{"compound": "trigonal Al3AgCo2", "space_group": "P3m1", "system": "on the lattice of Co2CuAl3", "method": "v2-sregTM", "density of states within about 0.2 eV of the Fermi level [states/eV per atom]": 0.577, "spin polarisation near the Fermi level [%]": -44.15, "largest spin moment on one atom [μB]": 1.840}
{"compound": "tetragonal CoVGe", "space_group": "P4/nmm", "method": "TASK", "density of states within about 0.4 eV of the Fermi level [states/eV per atom]": 0.447}
{"compound": "trigonal BiSnCu2", "space_group": "P-3m1", "system": "P-3m1 order with 25% unlike pairs", "method": "PET-OMat-S (machine-learned potential)", "volume [Å³ per atom]": 20.6}
{"compound": "Sn4GeSiC2", "space_group": "Pm", "system": "+4.5% uniaxial strain along [100], other dimensions held", "method": "rMS-RPBEl", "density of states within about 0.2 eV of the Fermi level [states/eV per atom]": 0.239}
{"compound": "cubic Ga3AlAu4Zr4", "space_group": "P-43m", "method": "HSE06", "computed band gap [eV]": 0.98}
{"compound": "monoclinic C8H10N2", "space_group": "P21/c", "method": "HISS", "computed smallest direct gap [eV]": 8.472, "hole mass (harmonic mean over directions) [m_e]": 1.558}
{"compound": "YAlI", "space_group": "P-3m1", "method": "rev-vdW-DF2", "volume [Å³ per atom]": 29.6}
{"compound": "monoclinic ZnIrCa2O6", "space_group": "C2/m", "method": "r2SCAN", "largest spin moment on one atom [μB]": 1.602}
{"compound": "Li9NSe3", "space_group": "Pm-3m", "method": "r2SCAN", "hole mass (harmonic mean over directions) [m_e]": 0.832, "median energy of the optical transitions [eV]": 6.758}
{"compound": "trigonal VNbSi3C5", "space_group": "P3m1", "method": "SevenNet-l3i5 (machine-learned potential)", "lowest optical phonon at the zone centre (negative if imaginary) [cm⁻¹]": 65.74}
{"compound": "Mg2Cd2TeSe3", "space_group": "Pm", "method": "r2SCAN", "hole mass (harmonic mean over directions) [m_e]": 0.396, "energy relative to the C2 order [meV/atom]": 1.070}
{"compound": "β-beryllium oxide", "system": "+1% biaxial strain in the (100) plane", "method": "PBEsol", "mean electron mass [electron masses]": 0.57}
{"compound": "triclinic C56H62Si2", "space_group": "P-1", "method": "rVV10", "energy of formation [eV per atom]": -0.12}
{"compound": "rhombohedral SnLa2MgO6", "space_group": "R-3", "system": "on the lattice of MgLa2VO6", "method": "HSE06+BSE", "remark": "doubtful", "binding energy of the lowest direct exciton [eV]": 0.750, "energy of the lowest bright exciton [eV]": 5.720, "refractive index at 589 nm with excitons": 2.049}
{"compound": "rhombohedral GaScY2O6", "space_group": "R-3", "system": "on the lattice of Y2ScAlO6", "method": "GW (G₀W₀@HSE06)", "onset of strong absorption (10 per μm) [eV]": 7.536, "reflectance at 589 nm [%]": 10.53, "refractive index at 589 nm": 1.961, "extinction coefficient at 589 nm": 0.000, "refractive index at 193 nm": 2.329, "extinction coefficient at 193 nm": 0.000}
{"compound": "BCl3", "space_group": "P63/m", "system": "at 8 GPa", "method": "TM", "computed band gap [eV]": 3.97}
{"compound": "titanium nitride (TiN)", "method": "r2SCAN", "density of states within about 0.2 eV of the Fermi level [states/eV per atom]": 0.407, "mean Fermi velocity [10⁵ m/s]": 7.309}
{"compound": "rock-salt CsF", "space_group": "Fm-3m", "method": "AM05", "volume [Å³ per atom]": 27.5, "observed": "volume 27.11 Å³/atom (diffraction)"}
{"compound": "AlGaS2Te", "space_group": "P43", "method": "HSE06", "computed band gap [eV]": 3.25}
{"compound": "tetragonal Cu2SrO2", "space_group": "I41/amd", "method": "WC", "computed smallest direct gap [eV]": 1.752, "observed": "band gap 3.2 eV (p-type)"}
{"compound": "triclinic PbSnBeMgAs4", "space_group": "P1", "method": "MACE-MPA-0 (machine-learned potential)", "shear modulus (Hill average) [GPa]": 19.77, "Young's modulus (Hill average) [GPa]": 53.04, "highest zone-centre vibration of the computed cell [cm⁻¹]": 497.8, "energy relative to the I-4 order [meV/atom]": -7.884, "Poisson's ratio (Hill average)": 0.342, "longitudinal speed of sound in a polycrystal [km/s]": 3.951}
{"compound": "monoclinic HfTi2S4Se2", "space_group": "Cm", "method": "rev-vdW-DF2", "density of states within about 0.2 eV of the Fermi level [states/eV per atom]": 0.160}
{"compound": "tetragonal ordered GaP0.875Sb0.125", "space_group": "I-42m", "system": "-0.8% biaxial strain in the (001) plane", "method": "TPSS", "hole mass (harmonic mean over directions) [m_e]": 0.205}
{"compound": "tetragonal Co2Y2LaB2O3", "space_group": "I4/mmm", "system": "+1% biaxial strain in the (001) plane", "method": "r2SCAN", "lattice constant a [Å]": 3.560, "lattice constant c [Å]": 20.11, "density [g/cm³]": 6.569, "mean distance to the nearest neighbour [Å]": 2.064, "shortest distance from Y to its first shell of neighbours [Å]": 2.554, "longest distance from Y to its first shell of neighbours [Å]": 2.841}